Simulation summary

In the lab, HgS (F-43m) shows a volume of 25.05 Å³/atom (diffraction). r²SCAN predicts that HgS in P42/mnm has a volume of 27 Å³/atom.